First-principles data

## CHN (#107), at p = 4 GPa
HISS results
computed energy band gap: 8.44 eV

## Co4FeRu (#47)
DFT (PBEsol) results
remark: doubtful
E_MCA (positive: easy axis, negative: easy plane): 0.038 meV/atom
magnetocrystalline anisotropy constant K (K > 0 for an easy axis): 0.551 MJ/m³

## CoAlY (Pnma)
DFT (r2SCAN) results
volumetric mass density: 5.442 g/cm³
avg. NN distance rNN: 2.533 Å
cell parameter a: 7.182 Å
length of lattice vector b: 4.480 Å
c lattice constant: 6.632 Å
average of the 10 shortest interatomic distances from the Y site: 2.984 Å

## β-As2Te3 (R-3m), +0.75% biaxial strain in the (0001) plane
rev-vdW-DF2 results
cell volume per atom: 28.3 Å3/atom
measured: unstrained As2Te3 (C2/m): volume 28.35 Å³/atom (300 K, diffraction)

## Fe3Ge (#221), biaxially strained by +3% in the (001) plane, cell otherwise fixed
TPSS results
computed energy band gap: 0.00 eV

## TiGe3 (Cmcm), on the lattice of ScGe3
r2SCAN+SOC results
density of states within about 0.2 eV of the Fermi energy: 0.421 states/eV per atom

## Ni5Au2Sb (I4/mmm)
DFT (PBEsol) results
elastic constant C33: 220.9 GPa
elastic constant C44: 93.42 GPa
ν (Hill average): 0.370
polycrystalline longitudinal sound velocity: 4.585 km/s
polycrystalline transverse sound velocity: 2.082 km/s
ΘD (elastic): 296.6 K

## BiOCl, sheet
DFT (r2SCAN) results
E_form: -1.40 eV atom⁻¹

## AuAgCaSiTe3Se (#1)
DFT (r2SCAN) results
electron effective mass m*: 0.46 mₑ

## Mo2SSe3 (#25)
DFT (LDA) results
remark: doubtful: it includes the strain energy of another functional's geometry
energy relative to the P21/m ordering: 0.967 meV/atom

## AgHBr2 (I4/mcm)
DFT (LDA) results
remark: without LO-TO splitting
highest-frequency Γ mode without LO–TO splitting: 1022 1/cm

## Mo2RuTe4 (P-1)
hybrid DFT (HSE06) results
computed energy band gap: 0.47 eV

## InPdZrMg (#216)
PBEsol+DMFT results
largest paramagnetic-state d-shell local moment at long times: 0.012 Bohr magnetons
maximum short-time (τ = 0) d-shell moment: 0.717 Bohr magnetons
ratio of the quasiparticle effective mass to the band mass: 1.007

## antiperovskite SnCa3O, -1.5% equibiaxial strain in (110)
DFT (r2SCAN) results
volumetric mass density: 3.857 g/cm³
avg. NN distance rNN: 2.584 Å
minimum first-shell distance around O: 2.377 Å
largest O–ligand distance in the first coordination shell: 2.403 Å
perpendicular strain ε⊥ along the (110) normal: 0.606 %

## Al10N8AsP (#21)
DFT (r2SCAN) results
computed energy band gap: 0.00 eV

## MoNi3 (R-3m), on the lattice of MoPd3
DFT (PBEsol) results
remark: doubtful: two programs disagree under PBEsol
spin polarisation of the electronic states near the Fermi level: -50.63 %
maximum local spin moment: 0.615 Bohr magnetons

## Ti2As (Pnma)
r2SCAN+rVV10 results
remark: doubtful: it includes the strain energy of another functional's geometry
E_form: -0.96 eV atom⁻¹

## GaNa3Te4 (#121)
PET-OMat-S (machine-learned potential) results
remark: doubtful: it relaxed to a cell whose proportions differ from the given one's by over 8%
E_form: -0.42 eV atom⁻¹

## PtTa2O6 (P42/mnm)
PET-OMat-S (machine-learned potential) results
elastic constant C44: 52.15 GPa
ν (Hill average): 0.344
polycrystalline longitudinal sound velocity: 5.282 km/s
polycrystalline transverse sound velocity: 2.578 km/s
ΘD (elastic): 371.4 K

## CdMnTe2 (Cm)
DFT (LDA) results
remark: doubtful
directionally averaged hole effective mass (harmonic mean): 0.315 mₑ

## Hf2WO6 (#5)
DFT (PBEsol) results
volumetric mass density: 5.240 g/cm³
avg. NN distance rNN: 1.893 Å
cell parameter a: 10.62 Å
length of lattice vector b: 5.381 Å
c lattice constant: 7.063 Å
conventional unit cell angle β: 90.28 °

## HfZrO4 (P-4m2), -1.2% biaxial strain in the (001) plane
DFT (PBEsol) results
E_strain: 6.299 meV/atom
mean biaxial stress (tension positive): -7.394 GPa

## Zr2Ta2C3 (C2/m)
MACE-MPA-0 (machine-learned potential) results
E_form: -0.76 eV atom⁻¹

## Sn4PdRhBa2 (#38), +1.5% equibiaxial strain in (100)
DFT (r2SCAN) results
remark: doubtful: the k-mesh, or the interpolation on it, may be too coarse
density of states within about 0.2 eV of the Fermi energy: 0.453 states/eV per atom

## SrBa3Ge2O8 (#38)
hybrid DFT (HSE06) results
volumetric mass density: 6.387 g/cm³
avg. NN distance rNN: 2.129 Å
cell parameter a: 5.582 Å
length of lattice vector b: 5.581 Å
c lattice constant: 12.90 Å
average of the 6 shortest interatomic distances from the Ge site: 1.939 Å

## Ga10Cu3FeBa2 (#8), at p = 5 GPa
DFT (r2SCAN) results
largest Cu–ligand distance in the first coordination shell: 2.584 Å
change in cell volume: -6.330 %

## Sn2Rh (#64), +1% equibiaxial strain in (010)
hybrid DFT (HSE06) results
computed energy band gap: 0.00 eV
measured: unstrained Sn2Rh (C16, I4/mcm): band gap 0 eV (a metal, no gap)

## Sc2NAs (#166)
DFT (PBEsol) results
density of states within about 0.2 eV of the Fermi energy: 0.407 states/eV per atom
avg. Fermi velocity vF: 4.625 10⁵ m/s
VRH shear modulus G: 52.69 GPa
VRH-averaged elastic modulus E: 140.2 GPa
elastic constant C11: 179.8 GPa
elastic constant C12: 100.0 GPa

## AgPt2CoAl4 (Cmmm)
DFT (r2SCAN) results
E_form: -0.60 eV atom⁻¹

## Ti2CaO5 (#2)
DFT (PBEsol) results
remark: doubtful
electron effective mass m*: 1.31 mₑ

## Pt2Ge3Se5 (#166), at p = 3 GPa
DFT (r2SCAN) results
remark: doubtful
density of states within about 0.2 eV of the Fermi energy: 0.392 states/eV per atom

## Al2CaO4 (#11)
hybrid DFT (HSE06) results
E_form: -3.20 eV atom⁻¹
measured: Al2CaO4 (P21/c): formation enthalpy -3.4444 eV/atom (298.15 K)